{"compound": "YNiIn2", "space_group": "Cmcm", "method": "AM05", "theoretical E_gap [eV]": 0.00}
{"compound": "YSH", "space_group": "P6₃/mmc", "method": "rev-vdW-DF2+U", "theoretical E_gap [eV]": 1.98}
{"compound": "MgSn₈", "space_group": "I4/mmm", "method": "HSE06", "theoretical E_gap [eV]": 0.00}
{"compound": "YPd₂Al₃", "space_group": "P6/mmm", "system": "+1.5% equibiaxial strain in (10-10)", "method": "r²SCAN+SOC", "theoretical E_gap [eV]": 0.00}
{"compound": "Ag₃TaSSe₃", "space_group": "R3m", "system": "-0.75% equibiaxial strain in (0001)", "method": "DD-RSH-CAM", "theoretical E_gap [eV]": 3.23}
{"compound": "FrFeF₆", "space_group": "R-3m", "method": "PBEsol", "remark": "doubtful: two programs disagree under PBEsol", "theoretical E_gap [eV]": 1.76}
{"compound": "Pb₂Sn₂Se₂STe", "space_group": "Cm", "method": "r2SCAN", "theoretical E_gap [eV]": 0.45}
{"compound": "TiAl₂", "space_group": "Cmmm", "system": "-2% equibiaxial strain in (100)", "method": "HSE06", "theoretical E_gap [eV]": 0.00}
{"compound": "BaHBrCl", "space_group": "Pm", "method": "DD-r²SCANH", "theoretical E_gap [eV]": 7.87}
{"compound": "Sc₂GaN₃", "space_group": "I4/mmm", "system": "-1% equibiaxial strain in (001)", "method": "HSE06", "theoretical E_gap [eV]": 1.48}
{"compound": "Sr₃Y₄O₉", "space_group": "R3", "method": "GW (G0W0@r²SCAN)", "theoretical E_gap [eV]": 5.20}
{"compound": "CsRbIn2Br6", "space_group": "Cm", "method": "DD-RSH-CAM", "theoretical E_gap [eV]": 5.24}
{"compound": "Pd5Sn", "space_group": "C2/m", "method": "HISS", "theoretical E_gap [eV]": 0.00}
{"compound": "BaCu₂Se₂", "space_group": "P-3m1", "system": "constrained to the SrCu₂Se₂ lattice", "method": "HSE06", "theoretical E_gap [eV]": 1.92, "expt.": "unstrained BaCu2Se2 (Pnma): band gap 1.63 eV (diffuse reflectance)"}
{"compound": "MgCdSi₂Sb₄", "space_group": "I-4", "method": "PBEsol", "theoretical E_gap [eV]": 0.60}
{"compound": "baddeleyite (zirconium dioxide)", "method": "PBE0", "theoretical E_gap [eV]": 5.97, "expt.": "band gap 5.5 eV"}
{"compound": "Na3VS2Se2", "space_group": "Cmm2", "method": "r2SCAN", "theoretical E_gap [eV]": 1.97}
{"compound": "Mg₅ZnO₆", "space_group": "P-6m2", "system": "-1% equibiaxial strain in (11-20)", "method": "PBEsol", "theoretical E_gap [eV]": 2.58}
{"compound": "In₃GaAl₂As₆", "space_group": "P-4m2", "system": "constrained to the In₃GaAl₂Sb₆ lattice", "method": "HSE06", "theoretical E_gap [eV]": 0.00}
{"compound": "Cu₂CdGeSe₂Te₂", "space_group": "Fmm2", "method": "HISS", "theoretical E_gap [eV]": 0.87}
{"compound": "Sn₅C₄Ge", "space_group": "I-4", "method": "r²SCANh", "theoretical E_gap [eV]": 1.02}
{"compound": "SrAl₂Si₂O₈ (strontium aluminosilicate)", "space_group": "P-3", "system": "constrained to the BaAl₂Si₂O₈ lattice", "method": "PBEsol", "theoretical E_gap [eV]": 4.63}
{"compound": "Mg₄ZnS₄Te", "space_group": "I-4", "method": "r2SCAN", "theoretical E_gap [eV]": 3.34}
{"compound": "HgZnSe2", "space_group": "Pmn21", "method": "LDA", "theoretical E_gap [eV]": 0.00}
{"compound": "cinnabar (mercuric sulfide)", "space_group": "P3₂21", "system": "-1.6% equibiaxial strain in (11-20)", "method": "SCAN0", "theoretical E_gap [eV]": 3.06, "expt.": "unstrained HgS (cinnabar (alpha), P3121): band gap 2.1 eV (direct)"}
{"compound": "TiNb2AlC2", "space_group": "P63/mmc", "method": "HISS", "theoretical E_gap [eV]": 0.00}
{"compound": "Cu3Au-type MnPt₃", "system": "+1.6% biaxial strain in (110), no Poisson relaxation", "method": "r²SCAN+rVV10", "theoretical E_gap [eV]": 0.00}
{"compound": "A-type Y2O3", "space_group": "P-3m1", "system": "+0.75% uniaxial strain along [1-100]", "method": "HSE06", "theoretical E_gap [eV]": 5.70, "expt.": "unstrained Y2O3 (Ia-3): band gap 5.6 eV (approximate value)"}
{"compound": "Ti₂Ru₂C₃N", "space_group": "Cmmm", "system": "constrained to the Ti₂Nb₂C₃N lattice", "method": "PBEsol", "theoretical E_gap [eV]": 0.00}
{"compound": "ScAuAg", "space_group": "I4mm", "method": "HISS", "theoretical E_gap [eV]": 0.00}
{"compound": "K₂ZnZrS₄", "space_group": "P2/m", "method": "vdW-DF3-opt1", "theoretical E_gap [eV]": 0.71}
{"compound": "HgTe", "space_group": "P3221", "system": "-1% biaxial strain in the (11-20) plane", "method": "HSE06", "theoretical E_gap [eV]": 1.22, "expt.": "unstrained HgTe (F-43m): band gap 0 eV (a semimetal, at an unstated temperature)"}